Simulation summary

Q: What does GGA-PBE give for MoGeSi (space group I4mm, no. 107) (uniaxial strain ∥ [001]: +0.75%)?
A: The atomic volume is 14.7 Å3/atom.

In experiments on PdTi (Pm-3m), the volume is 16.08 Å³/atom (diffraction).
Q: What does MACE-MPA-0 (machine-learned potential) give for B2 PdTi (space group Pm-3m)?
A: The atomic volume is 16.2 Å3/atom.

Task: estimate the PBE+D3 result for NaLuSSe (space group I4$_{1}$md, no. 109) (uniaxial strain ∥ [110]: +1%).
Answer: CBM effective mass 0.36 m_0

Q: What does DFT-LDA give for L12-ordered AuFe$_{3}$?
A: The DOS near E$_{F}$ (about ±0.2 eV) is 1.161 states/eV per atom, the ⟨v$_{F}$⟩ is 3.054 10⁵ m/s, the spin polarization near the Fermi level is -20.78 % and the highest spin magnetic moment among all atomic sites is 2.337 μB.

Task: estimate the PET-OMAD-S (machine-learned potential) result for GaIn$_{3}$As$_{2}$Sb$_{2}$ (space group P$\bar{4}$m2, no. 115) (+0.75% biaxial strain parallel to (001)).
Answer: atomic volume 30.1 Å3/atom

Q: What does PET-MAD-S 1.6 (machine-learned potential) give for B11 AgZr?
A: The single-crystal elastic constant C44 is 62.92 GPa, the Poisson's ratio from the Hill-averaged bulk and shear moduli is 0.315, the polycrystalline longitudinal sound velocity is 4.372 km s⁻¹, the polycrystalline shear wave velocity is 2.273 km s⁻¹ and the θ$_{D}$^el is 278.4 K.

Q: What does r2SCANh give for HFeO$_{2}$ (space group P$\bar{1}$, no. 2)?
A: The magnetic moment per atom is 0.00 Bohr magnetons per atom.

Q: What does r2SCAN+D3(BJ) give for GaAlNP (space group Pmm2) (-1% biaxial strain in the (001) plane)?
A: The elastic strain energy is 1.883 meV per atom and the avg. in-plane stress (+ = tension) is -2.014 GPa.

Q: What does GGA-PBE give for GeSi$_{2}$N$_{4}$ (space group R3m, no. 160) (uniaxial strain ∥ [1$\bar{1}$00]: -1.2%)?
A: The atomic volume is 9.0 Å3/atom.

Experiment gives BaSrTi2O6 (alloy, Pm-3m) a smallest direct gap of 3.96 eV (film, optical transmittance).
Q: What does GLLB-SC give for BST50 (BaSrTi$_{2}$O$_{6}$) (space group I4mm, no. 107) (uniaxial strain ∥ [100]: +2%)?
A: The calculated smallest valence-to-conduction band gap at the same k-point is 3.832 eV.

Measurements on unstrained OsSi (cubic, P213) find a band gap of 0.34 eV.
Q: What does GW (G₀W₀@PBE) give for osmium monosilicide (OsSi) (space group P2$_{1}$3, no. 198) (lattice fixed to that of FeSi) (remark: doubtful: the step to a band edge, which was taken from another method's bands, may not hold here)?
A: The calculated E$_{g}$ is 0.41 eV.

Task: estimate the PBE+D3(BJ) result for Al2TeSe (space group R3m).
Answer: heat of formation -0.44 eV atom⁻¹

Q: What does PBE+D3(BJ) give for Sn$_{4}$ZrS$_{8}$Se$_{2}$ (space group P3m1, no. 156)?
A: The heat of formation is -0.71 eV atom⁻¹.

Q: What does PW91 give for ScGaN2 (space group P4/mmm) (remark: doubtful: it includes the strain energy of another functional's geometry)?
A: The energy relative to the ordered Fd$\bar{3}$m structure is 42.01 meV per atom.

Q: What does vdW-DF give for RuMg$_{3}$C$_{4}$ (space group Immm, no. 71) (remark: doubtful: it includes the strain energy of another functional's geometry)?
A: The heat of formation is 0.10 eV atom⁻¹.

In experiments on GaSb (cubic, F-43m) at ambient pressure, the band gap is 0.72 eV (300 K).
Q: What does HSE06 hybrid DFT give for gallium antimonide (GaSb) (space group Pa$\bar{3}$, no. 205) (at a pressure of 2 GPa)?
A: The calculated E$_{g}$ is 0.00 eV.